Simulation summary

| Compound | Symmetry | Case | measured | Theory | Remark | Result |
|---|---|---|---|---|---|---|
| zinc-blende InSb | F-43m | - | zone-centre TO phonon = 185 cm⁻¹ (zincblende, k = 0) | r2SCAN+rVV10 | from a repeat of the vibrations alone | ω<sub>TO</sub>(Γ) 178 cm^-1 |
| orthorhombic Cu<sub>2</sub>CdGeS<sub>4</sub> | - | at the r²SCAN equilibrium geometry | band gap = 2.05 eV (orthorhombic wurtzite-like, quoted from earlier experiment) | r2SCANh | - | calculated smallest direct band-gap energy E<sub>g</sub>,dir 1.49 eV |
| BiSeI | Pnma | - | band gap = 1.32 eV (SbSI type) | r2SCANh | - | calculated band gap 2.35 eV |
| MgSiO<sub>3</sub> ilmenite | - | - | C33 = 368 GPa (single crystal, Brillouin spectroscopy at room conditions), C44 = 106 GPa (ilmenite, single crystal), C66 = 152 GPa (ilmenite, single crystal) | vdW-DF3-opt2 | - | single-crystal elastic constant C33 349 GPa; single-crystal elastic constant C44 102 GPa; single-crystal elastic constant C66 145 GPa |
| SrFe<sub>2</sub>As<sub>2</sub> | I4/mmm | - | - | AM05 | - | magnetization M 0.00 μ_B/atom |
| LiGaO<sub>2</sub> | Pna2<sub>1</sub> | - | - | AM05 | - | single-crystal elastic constant C33 150 GPa; single-crystal elastic constant C44 49.6 GPa; single-crystal elastic constant C66 51.2 GPa |
| ScCu<sub>2</sub> | I4/mmm | - | - | vdW-DF2 | - | a-axis lattice constant 3.422 Å; lattice parameter c 8.421 Å |
| gamma-InSe | - | - | formation enthalpy = -118 kJ/mol, or -0.6114 eV/atom (powder, 298 K, standard enthalpy from Barin's thermochemical tables) | optB88-vdW | - | formation energy -0.51 eV atom⁻¹ |
| YB<sub>4</sub> | P4/mbm | - | a = 7.09, c = 4.01 Å (tetragonal D1e) | SCAN | - | a-axis lattice constant 7.084 Å; lattice parameter c 4.015 Å |
| SrGa<sub>2</sub>S<sub>4</sub> | Fddd | at the r²SCAN equilibrium geometry | - | CAM-B3LYP | - | calculated smallest direct band-gap energy E<sub>g</sub>,dir 6.77 eV |
| brownmillerite Ca<sub>2</sub>Fe<sub>2</sub>O<sub>5</sub> | - | - | - | HSEsol | - | rigidity modulus μ of the isotropic aggregate 64.1 GPa; orientation-averaged Young's modulus 168 GPa; polycrystalline Poisson's ratio ν 0.309; single-crystal elastic constant C11 224 GPa; single-crystal elastic constant C12 99.5 GPa; single-crystal elastic constant C13 102 GPa |
| Tb3Fe5O12 | Ia-3d | - | volume = 12.02 Å³/atom (diffraction) | optB86b-vdW | - | mean atomic volume 11.8 Å^3/atom |
| Cu<sub>12</sub>Sb<sub>4</sub>S<sub>13</sub> | I-43m | - | - | DFT-r2SCAN | - | cohesive energy E<sub>coh</sub> 3.60 eV atom⁻¹ |
| orthorhombic LuFeO3 | Pnma | - | LuFeO3 (P63cm): ordered moment = 2.84 μB (for Fe, at 6 K, by neutron diffraction, on a bulk sol-gel sample) | rev-vdW-DF2 | - | spin contribution to the Fe magnetic moment 3.48 Bohr magnetons |
| chiolite Na<sub>5</sub>Al<sub>3</sub>F<sub>14</sub> | - | - | formation enthalpy = -7581.4 kJ/mol (chiolite, single crystal, 298.15 K, solid-electrolyte emf) | optB86b-vdW | - | formation energy -3.38 eV atom⁻¹ |
| cubic RuSe<sub>2</sub> | - | at the r²SCAN equilibrium geometry | optical gap = 1.0 eV (300 K, direct) | r2SCAN0 | - | calculated band gap 2.09 eV |
| HoFeO<sub>3</sub> | Pnma | - | - | PBE+U | - | ε<sub>inf</sub> 6.26 |
| hcp Gd | P6<sub>3</sub>/mmc | - | shear modulus = 21.8 GPa (α, 298 K), Young's modulus = 54.8 GPa (α (hcp), 300 K), Poisson's ratio = 0.259 (α (hcp)), C11 = 67.8 GPa (hexagonal, single crystal, 298 K), C12 = 25.6 GPa (hexagonal, single crystal, 298 K), C13 = 20.7 GPa (hexagonal, single crystal, 298 K) | vdW-DF2 | - | rigidity modulus μ of the isotropic aggregate 20.0 GPa; orientation-averaged Young's modulus 50.2 GPa; polycrystalline Poisson's ratio ν 0.252; single-crystal elastic constant C11 62.4 GPa; single-crystal elastic constant C12 22.9 GPa; single-crystal elastic constant C13 16.5 GPa |
| daubréelite (FeCr<sub>2</sub>S<sub>4</sub>) | - | - | Debye temperature = 250 K (cubic spinel, Moessbauer Debye temperature, Moessbauer spectroscopy) | PBE0 | - | Debye temperature θ<sub>D</sub> 415 K |
| Mg<sub>2</sub>Si | Fm-3m | - | band gap = 0.77 eV (cubic) | vdW-DF-cx | - | calculated band gap 0.19 eV |
| Cs<sub>2</sub>CuCl<sub>4</sub> | Pnma | - | - | r2SCAN+rVV10 | - | cohesive energy E<sub>coh</sub> 3.28 eV atom⁻¹ |
| CaMg<sub>2</sub>Bi<sub>2</sub> | P-3m1 | - | - | PBE0 | - | calculated band gap 1.58 eV |
| Ni<sub>2</sub>Mo<sub>3</sub>O<sub>8</sub> | P6<sub>3</sub>mc | - | - | optB88-vdW | - | formation energy -1.77 eV atom⁻¹ |
| beta-Bi<sub>2</sub>Mo<sub>2</sub>O<sub>9</sub> | - | - | - | DFT-PBEsol | the highest of several in any direction | zone-centre longitudinal optic mode frequency 907 cm^-1 |
| beta-Ga<sub>2</sub>O<sub>3</sub> | C2/m | - | bulk modulus = 185 GPa (β, Voigt average from measured single-crystal stiffnesses) | HSEsol | - | B<sub>0</sub> 192 GPa |
| hexagonal Ni<sub>2</sub>P | - | - | - | r2SCAN+rVV10 | - | spin contribution to the Ni magnetic moment 0.00 Bohr magnetons |
| matlockite-type BiOI | - | - | - | DFT-PBE | - | formation energy -0.95 eV atom⁻¹ |
| ZrGeO4 | I41/a | - | bulk modulus = 238 GPa | DFT-HSE06 | - | B<sub>0</sub> 231 GPa |
| Y-123 (Ba<sub>2</sub>YCu<sub>3</sub>O<sub>7</sub>) | - | - | formation enthalpy = -2660 kJ/mol (solution calorimetry) | r2SCAN+D3 | - | formation energy -2.09 eV atom⁻¹ |
| AgAuTe4 | P2/c | - | bulk modulus = 41.1 GPa (low-pressure monoclinic P2/c, single crystal, 300 K, high-pressure XRD) | optB88-vdW, Reuss's bound, as under hydrostatic pressure | - | B<sub>0</sub> 34 GPa |
| chalcopyrite LiInTe<sub>2</sub> | - | - | - | revPBE | - | mean atomic volume 35.4 Å^3/atom |
| AgBiP<sub>2</sub>Se<sub>6</sub> | R-3 | - | smallest direct gap = 1.67 eV (20 K, micro-thermoreflectance) | r2SCAN+rVV10, corrected for spin-orbit coupling | - | calculated smallest direct band-gap energy E<sub>g</sub>,dir 1.29 eV |